Computed values

[PBE0@PBE] demicheleite-(I) (BiSI): calculated lowest direct band-gap energy E_dir = 3.121 eV; vs measured: smallest direct gap = 1.63 eV (room-temperature photoluminescence peak)
[DFT-r2SCAN] Ba2YAg3O6 [#123] (remark: doubtful): near-Fermi-level density of states (DOS, window half-width ≈ 0.4 eV) = 0.109 states/eV per atom
[DFT-r2SCAN] YLuTa2O8 [#3], biaxially strained by +2.4% in the (010) plane: calculated lowest direct band-gap energy E_dir = 4.809 eV
[AM05] rock-salt BaTe: calculated lowest direct band-gap energy E_dir = 1.913 eV
[DFT (LDA)] Sn2AsI [R-3m], at 1.5 GPa: calculated band-gap energy = 0.0 eV
[SevenNet-l3i5 (machine-learned potential)] TaTeF2 [P4/mmm] (remark: without LO-TO splitting): highest phonon wavenumber at q = 0 (without LO–TO splitting) = 476 cm^-1
[rev-vdW-DF2] CdGeSb2Se5 [P3m1], +1% biaxial strain in the (0001) plane, other dimensions held: average nearest-neighbor distance = 2.832 Å, shortest Cd nearest-neighbour distance = 2.847 Å, distance from cadmium to the furthest atom in its first coordination sphere = 2.862 Å
[DFT-PBEsol] Sn3Ge3N8 [Pm], +3% biaxial strain in the (001) plane, other dimensions held: average nearest-neighbor distance = 1.915 Å, shortest Sn nearest-neighbour distance = 2.009 Å, distance from tin to the furthest atom in its first coordination sphere = 2.087 Å